Benchmark for YMn6Sn6 (P6/mmm)

Lattice constant a
- lab: 5.541 Å (295 K, synchrotron powder diffraction)
- lab: 5.535 Å
- lab: 5.54 Å (HfFe6Ge6-type hexagonal, 300 K, x-ray diffraction)
- calculated, r2SCAN: 5.677 Å
- calculated, PBE: 5.452 Å
- calculated, PBEsol: 5.371 Å

Lattice constant c
- lab: 9.02 Å (HfFe6Ge6-type hexagonal, 300 K, x-ray diffraction)
- lab: 9.023 Å (295 K, synchrotron powder diffraction)
- lab: 9.019 Å (hexagonal, kagome layers, diffraction)
- lab: 9.015 Å (X-ray diffraction)
- calculated, r2SCAN: 9.181 Å
- calculated, PBE: 8.99 Å
- calculated, PBEsol: 8.83 Å